Calculated properties

We ran DFT-PBEsol on tetragonal Cd2ZnTe3 (#119) and found that its reciprocal of the direction-averaged inverse hole effective mass is 0.151 m_e, its Voigt–Reuss–Hill shear modulus is 16.72 GPa, its E_VRH is 44.54 GPa, its single-crystal elastic constant C11 is 70.40 GPa and its single-crystal elastic constant C12 is 24.33 GPa.
When a sheet of SnS (on the lattice of PbS) is calculated with DFT-PBEsol, the average nearest-neighbour interatomic distance is 2.539 Å, the thickness d from the bottommost to the topmost atom is 2.702 Å and the mean Sn-site bond distance (CN = 5) is 2.869 Å.
When tetragonal SnSiGe2 (#122) is calculated with SCAN, the calculated electronic band gap is 0.58 eV.
We ran DFT-r2SCAN on hexagonal Mg2CrGaO5 (#194) and found that its magnetization M is 0.33 Bohr magnetons per atom.
When tetragonal SrCaCo2O4 (#139) is calculated with MACE-MPA-0 (machine-learned potential), the cell volume per atom is 13.1 Å3/atom.
We ran TPSS on trigonal NiBN2 (#164) (pressure: 8 GPa) and found that its near-Fermi-level density of states (DOS, window half-width ≈ 0.2 eV) is 0.276 states/eV per atom.
When monoclinic Pd2GeSi (#4) (+2.4% equibiaxial strain in (001)) is calculated with DFT-PBEsol, the cell volume per atom is 15.0 Å3/atom.
We ran DFT-PBEsol on cubic Ti3CoSi8 (#221) and found that its cell volume per atom is 16.1 Å3/atom.
When EuHg2Cd2 (P42/mnm) is calculated with PBE+U, the formation energy per atom is -0.28 eV atom⁻¹.
When LiZnP (F-43m) is calculated with DFT-HSE06, the calculated electronic band gap is 1.84 eV. Measurements on it find a band gap of 2.04 eV (optical measurement at room temperature).
We ran DFT-PBE on orthorhombic TiMo (#65) and found that its cell volume per atom is 15.9 Å3/atom.
When monoclinic ZrTi3N4 (#12) (uniaxially strained by -1.5% along [001]) is calculated with DFT-PBE, the near-Fermi-level density of states (DOS, window half-width ≈ 0.2 eV) is 0.422 states/eV per atom, the ΔE vs. the undeformed cell is 2.679 meV atom⁻¹ and the σ (uniaxial, tension positive) is -5.538 GPa.